orthorhombic PdCuPSeS [Cmc21, #36] / DFT (r2SCAN) / volume: 17.7 Å³ per atom
monoclinic B6As5Sb [Cm, #8], under biaxial strain of -2% in the (001) plane / SCAN+rVV10 / effective mass of electrons: 0.29 m_0
cubic CoO [F-43m, #216], moments at tetrahedral angles / DFT (r2SCAN) (remark: doubtful) / ΔE with respect to the parallel-spin start: -121.9 meV per Co atom
orthorhombic InAl2B2BiSb4 [Imm2, #44] / vdW-DF-C09 / calculated energy band gap: 0.00 eV
monoclinic HgTl2PbBr4 [C2/m, #12], under biaxial strain of -1% in the (100) plane / SevenNet-l3i5 (machine-learned potential) (remark: doubtful: it relaxed to a cell whose proportions differ from the given one's by over 8%) / volume: 38.3 Å³ per atom
tetragonal ordered HfTaTe0.25Se0.75 [I4mm, #107] / HSE06+D3(BJ) / volume: 19.3 Å³ per atom
monoclinic PuGe2 [C2/c, #15], uniaxial ε_[001] = +2.25%, ε⊥ = 0 / DFT (r2SCAN) / DOS within ~0.4 eV of EF: 1.009 states/eV per atom / largest single-site spin moment (m_max): 5.095 μ_B / strain energy per atom: 3.174 meV/atom / σ_uniaxial (tensile > 0): 2.005 GPa
tetragonal CrPt2In [P4/mmm, #123], (001) biaxial strain, ε∥ = +2.4%, ε⊥ = 0 / WC / largest single-site spin moment (m_max): 3.835 μ_B
trigonal ordered Mg0.375Hg0.25Zn0.375S [P3m1, #156], at the lattice parameters of Cd3Hg2Zn3S8 / DFT (PBEsol) / calculated smallest direct gap: 0.883 eV
HfFeCu4 [F-43m] / DFT (PBEsol) / DOS within ~0.2 eV of EF: 1.441 states/eV per atom / spin polarization around the Fermi energy: -66.12 % / largest single-site spin moment (m_max): 2.358 μ_B
orthorhombic Co3Ni3GeSi5 [Pmm2, #25] / DFT-LDA / magnetic moment: 0.09 μB/atom
hexagonal BaHSeBr [P63mc, #186] / DFT (r2SCAN) / K0: 16 GPa
hexagonal CoS [P63/mmc, #194] / DFT (PBEsol) / volume: 14.3 Å³ per atom
orthorhombic ZrTiCu [Cmmm, #65] / hybrid DFT (HSE06) / enthalpy of formation: -0.07 eV per atom
monoclinic ordered Na2CuI2.5Cl0.5 [C2/m, #12] / DFT (r2SCAN) / enthalpy of formation: -1.14 eV per atom
hexagonal CsRbPdGe2 [P-6m2, #187] / OFR2 / effective mass of electrons: 0.33 m_0
Ge6Si5C3 [Cm], at 2 GPa / DFT (r2SCAN) / maximum distance from Si to its first-shell neighbors: 2.337 Å / ΔV/V: -1.708 %
monoclinic SrLuF5 [C2/c, #15] / BLYP / effective mass of electrons: 0.59 m_0
tetragonal TlPb2F5 [I4/mmm, #139], at the lattice parameters of CsPb2F5 / rev-vdW-DF2 / Voigt–Reuss–Hill shear modulus: 10.04 GPa / aggregate Young's modulus Y (VRH): 26.33 GPa / elastic stiffness coefficient c11: 85.62 GPa / elastic stiffness coefficient c12: 31.39 GPa / elastic stiffness coefficient c13: 3.45 GPa
orthorhombic ZrPd6Ga [Cmmm, #65], Cmmm ordered phase / DFT (r2SCAN) / DOS within ~0.4 eV of EF: 0.439 states/eV per atom / energy relative to the ordered P4/mmm structure: 31.59 meV/atom
rhombohedral DyInSe2 [R-3m, #166] / PBEsol+SOC / largest single-site spin moment (m_max): 4.579 μ_B / largest single-atom μ_orb (magnitude): 2.943 μ_B
monoclinic ScO2 [C2/m, #12], (001) biaxial strain, ε∥ = +2.4%, ε⊥ = 0 / hybrid DFT (HSE06) / calculated smallest direct gap: 5.335 eV / orientationally averaged effective hole mass (harmonic average): 2.025 m_0 / average in-plane normal stress (+ tensile, − compressive): 9.539 GPa
rhombohedral Pb3Sn2SSe4 [R3m, #160], under biaxial strain of -1.5% in the (0001) plane / GAM / calculated smallest direct gap: 0.401 eV
cubic CdPo [F-43m, #216] / PBEsol+SOC / volume: 38.1 Å³ per atom [measured: volume = 37.01 Å³/atom (diffraction)]